Task: estimate the DD-PBE0 result for RbBiSe₂ (R3̄m, rhombohedral).
Answer: calculated minimum direct energy gap 2.024 eV

Task: estimate the PBEsol0 result for Cd4Hg2S4TeSe (P1) (+4.5% biaxial strain in the (001) plane, other dimensions held).
Answer: calculated minimum direct energy gap 1.473 eV

Task: estimate the HSEsol result for ordered Hg₀.₄Cd₀.₆S (R3m, rhombohedral) (in the Hg₂Zn₃S₅ lattice).
Answer: calculated minimum direct energy gap 1.434 eV

Q: What does DD-r²SCANH give for tetragonal scheelite bismuth vanadium tetraoxide?
A: The calculated minimum direct energy gap is 3.603 eV.

Q: What does HSE give for ordered CdSe₀.₅Te₀.₅ (P4̄m2, tetragonal)?
A: The calculated minimum direct energy gap is 1.324 eV.

Q: What does HSE give for CsNa₂Bi (Pmmn, orthorhombic) (under uniaxial strain of -1.5% in the [010] direction, other dimensions fixed)?
A: The calculated minimum direct energy gap is 0.463 eV.

Task: estimate the ωB97X result for Mg₂ZnO₃ (P4/nmm, tetragonal).
Answer: calculated minimum direct energy gap 10.06 eV

Q: What does AM05 give for ordered Mg₀.₄Cd₀.₆S (R3m, rhombohedral) (biaxial ε_∥ = -0.75%, (0001) plane)?
A: The calculated minimum direct energy gap is 1.799 eV.

Q: What does DD-PBE0 give for HfPt2S2Se4 (C2/m)?
A: The calculated minimum direct energy gap is 1.493 eV.

Task: estimate the MS-PBEl result for Ba3SrNb2O9 (P-3m1) (-1.2% biaxial strain in the (0001) plane).
Answer: calculated minimum direct energy gap 3.426 eV

Task: estimate the HSE result for Al₆WO₁₂ (R3̄, rhombohedral).
Answer: calculated minimum direct energy gap 4.283 eV

Q: What does BLYP give for BaYF5 (P4/mmm) (-2.25% biaxial strain in the (001) plane)?
A: The calculated minimum direct energy gap is 6.458 eV.

Q: What does HISS+SOC give for K₃Ag₂AuF₆ (C2/m, monoclinic)?
A: The calculated minimum direct energy gap is 4.751 eV, the G_Hill is 4.82 GPa, the isotropic Young's modulus in the Voigt–Reuss–Hill (VRH) scheme is 13.40 GPa, the Poisson's ratio from the Hill-averaged bulk and shear moduli is 0.388, the isotropic aggregate V_P is 2.579 km/s and the transverse acoustic velocity v_T in polycrystalline form is 1.101 km/s.

Q: What does evGW0@r²SCAN give for Li₂CaI₄ (C2/m, monoclinic)?
A: The calculated minimum direct energy gap is 6.723 eV.

Q: What does AK13 give for Nb₂FePtSn₂ (I4̄2d, tetragonal) (biaxial ε_∥ = +3%, (100) plane)?
A: The calculated minimum direct energy gap is 0.712 eV.

Q: What does HSE give for MgCd2HgTe4 (I-42m)?
A: The calculated minimum direct energy gap is 1.529 eV.

Q: What does LAK give for cubic ceric oxide (biaxial ε_∥ = +1%, (111) plane)?
A: The calculated minimum direct energy gap is 2.208 eV.
Measurements on unstrained CeO2 (fluorite, Fm-3m) find a smallest direct gap of 3.37 eV (powder, diffuse reflectance).

Q: What does DD-r²SCANH give for CdHgZn₂Se₄ (P4̄2m, tetragonal) (shear strain of +3% between the [110] and [001] directions)?
A: The calculated minimum direct energy gap is 1.486 eV.

Task: estimate the N12-SX result for YNaSTe (R3m, rhombohedral) (in the YInSTe lattice).
Answer: calculated minimum direct energy gap 2.153 eV

Q: What does DD-r²SCANH give for HfSn₃O₈ (P4̄m2, tetragonal)?
A: The calculated minimum direct energy gap is 5.478 eV.

Q: What does HSE give for GaInN2 (Pmn21) (on the lattice of ScInN2)?
A: The calculated minimum direct energy gap is 0.857 eV.
When In0.5Ga0.5N (alloy, wurtzite, P63mc) is measured, the band gap is 1.75 eV (film, 295 K, optical absorption).

Q: What does HSE give for PdTl₂Br₆ (Fm3̄m, cubic)?
A: The calculated minimum direct energy gap is 1.483 eV, the G_Hill is 6.17 GPa, the isotropic Young's modulus in the Voigt–Reuss–Hill (VRH) scheme is 16.12 GPa, the C11 is 20.35 GPa, the C12 is 10.54 GPa and the C44 is 7.20 GPa.

Q: What does HSE give for CuHg₂GaSe₄ (I4̄, tetragonal) (shear strain of +1.5% between the [110] and [001] directions)?
A: The calculated minimum direct energy gap is 0.444 eV.

Task: estimate the vdW-DF3-opt2 result for calcium thioaluminate (R3̄m, rhombohedral) (shear strain of +1.5% between the [11̄00] and [0001] directions).
Answer: calculated minimum direct energy gap 1.559 eV
In the lab, unstrained CaAl2S4 (Fddd) shows a band gap of 4.83 eV (single crystal, 13 K, optical absorption).

Task: estimate the r²SCAN+SOC result for K₂BaTa₂O₇ (I4/mmm, tetragonal) (at p = 16 GPa).
Answer: calculated minimum direct energy gap 2.882 eV

Q: What does LDA give for hafnium trisulphide (P2₁/m, monoclinic) (under uniaxial strain of +3% in the [100] direction, other dimensions fixed)?
A: The calculated minimum direct energy gap is 0.940 eV.
In the lab, HfS3 (monoclinic ZrSe3-type, P21/m) shows a smallest direct gap of 2.3 eV (nanostructure, UV-vis-NIR absorption).

Q: What does TASK give for Cu₂InAlSe₄ (I4̄2m, tetragonal)?
A: The calculated minimum direct energy gap is 0.884 eV.

Q: What does HSE give for gallium mononitride (biaxial ε_∥ = -1%, (101̄0) plane)?
A: The calculated minimum direct energy gap is 3.275 eV.
Experiment gives unstrained GaN (P63mc) a band gap of 3.4 eV (bulk).

Task: estimate the HISS result for TiPt₂S₃Se₃ (P3m1, trigonal) (in the HfPt₂S₃Se₃ lattice).
Answer: calculated minimum direct energy gap 1.202 eV

Task: estimate the HSE result for Ca5TeSe4 (Immm) (at 1 GPa).
Answer: calculated minimum direct energy gap 2.737 eV

Q: What does HSE give for AgCdSbO₄ (I4̄, tetragonal) (in the AgZnSbO₄ lattice)?
A: The calculated minimum direct energy gap is 1.956 eV.

Q: What does revPBE0+SOC give for HgSc₄As₄Se (R3m, rhombohedral) (uniaxially strained by -3% along [112̄0])?
A: The calculated minimum direct energy gap is 2.681 eV.